Simulation summary

formula, symmetry, system, theory, calculated band gap [eV], experiment
rhombohedral GaAlO3, R-3, -1% uniaxial strain along [11-20], GGA-PBE, 3.79, "GaAlO3 (alloy, R-3c): band gap 6.45 eV (film, XPS energy-loss onset)"
monoclinic ordered SnS1.5Se0.5, P2/m, -, HSE, 1.71, -
orthorhombic ordered LiBr0.5Cl0.5, Imma, -, PBEsol+D3, 5.15, -
orthorhombic ordered W0.5Mo0.5N, Pmma, -, LAK, 0.00, -